DFT (r2SCAN) gives B2CO (I-42d) (at a pressure of 10 GPa) a static k value of 11.5. Stillinger-Weber (force field) gives ordered Cd0.125Hg0.5Zn0.375Te (P3m1) an elastic stiffness coefficient c44 of 14.28 GPa, a Poisson's ratio νH in the Hill approximation of 0.336, a speed of sound (longitudinal, polycrystalline) of 3.164 km s⁻¹, a polycrystalline transverse sound velocity of 1.574 km s⁻¹ and a Debye temperature from elastic wave velocities of 166.4 K. optB88-vdW gives CaGeSi (Imma) a computed Eg of 0.00 eV. DFT (PBEsol) gives ErPdSb (F-43m) (remark: doubtful: the run may have ended in a false, metastable or unconverged electronic or spin state) an electronic density of states near the Fermi level (within about 0.4 eV) of 3.468 states/eV per atom, a spin polarization near the Fermi level of -89.02 % and a largest local magnetic moment (spin contribution) of 2.553 μ_B. Experiment gives unstrained RuAl (Pm-3m) a band gap of 0 eV (metallic, no gap). DFT (PBEsol) gives B2 RuAl (Pm-3m) (+3% shear strain between [001] and [110]) a computed Eg of 0.00 eV. DFT (r2SCAN) gives La3RuBi (R3m) an electronic density of states near the Fermi level (within about 0.4 eV) of 0.822 states/eV per atom and a frequency of the highest optical mode at Γ in the computed cell of 208.4 1/cm. hybrid DFT (HSE06) predicts that NiAs-type SnCu (P6_3/mmc) ((10-10)-plane biaxial strain: +2.4%) has an energy relative to the unstrained structure of 8.412 meV per atom and a mean biaxial stress (tension positive) of 2.676 GPa. As measured, KTa0.5Nb0.5O3 (alloy) has a band gap of 3.6 eV. mBJ gives ordered KTa0.5Nb0.5O3 (Imm2) a computed Eg of 3.15 eV. DFT (r2SCAN) predicts that ZrFeRhGa (F-43m) (at a pressure of 3 GPa) has a volume per atom of 14.3 Å^3/atom. hybrid DFT (HSE06) gives Ba4AsSe2Br (P2/m) (lattice parameters set to Ba4AsSe2Cl values) an average nearest-neighbour interatomic distance of 3.265 angstrom and a Br-site bond length averaged over the 6 nearest neighbours of 3.403 angstrom. TASK gives Sr2ZnO3 (Immm) a computed Eg (direct) of 2.121 eV. DFT (r2SCAN) gives Ca2HgZnS4 (R3m) a volume per atom of 26.6 Å^3/atom. PET-MAD-S 1.6 (machine-learned potential) predicts that Sc2GaP (R-3m) has a formation energy from the elements of -1.03 eV per atom. DFT (PBEsol) predicts that bismuth arsenate (I4_1/a) (remark: without LO-TO splitting) has a highest Γ-point phonon frequency of 779 1/cm. DFT (r2SCAN) predicts that La2AgAu (Amm2) has a room-temperature resistivity of 36.3 micro-ohm cm. DFT (PBEsol) gives Zr5MoC2N4 (P-6m2) a volume per atom of 11.7 Å^3/atom. DFT (r2SCAN) gives Sr2HfTe4 (Pbam) a formation energy from the elements of -1.51 eV per atom. MACE-MPA-0 (machine-learned potential) predicts that LiIrAs2O6 (R3) (remark: doubtful: it relaxed to a cell whose proportions differ from the given one's by over 8%) has an elastic stiffness coefficient c44 of 2.63 GPa, a frequency of the highest optical mode at Γ in the computed cell of 626.1 1/cm, a Poisson's ratio νH in the Hill approximation of 0.306, a speed of sound (longitudinal, polycrystalline) of 2.857 km s⁻¹, a polycrystalline transverse sound velocity of 1.510 km s⁻¹ and a Debye temperature from elastic wave velocities of 211.0 K. hybrid DFT (HSE06) gives BaSrPBr (R3m) a computed Eg of 2.39 eV. hybrid DFT (HSE06) predicts that La2Rh4NiPtB2 (I4/mmm) has a computed Eg of 0.00 eV. hybrid DFT (HSE06) gives Nb2TaMo3 (P4mm) a computed Eg of 0.00 eV. SevenNet-l3i5 (machine-learned potential) predicts that Ta8Ir (I4/mmm) (on the lattice of V8Ir) has a frequency of the lowest Γ-point optical mode (negative values denote imaginary frequencies) of 79.49 1/cm. DFT (PBEsol) predicts that RuNiZn2 (P4/mmm) has a volume per atom of 12.3 Å^3/atom. hybrid DFT (HSE06) predicts that Mg3Nb2O8 (C2/m) (ε_[001] = -1.5%, uniaxial) has a frequency of the lowest Γ-point optical mode (negative values denote imaginary frequencies) of 126.1 1/cm.